PET-OMat-S (machine-learned potential) gives CsCl-type MnZn a volume of 13.6 Å3/atom. In experiments on it, the volume is 14.47 Å³/atom (diffraction).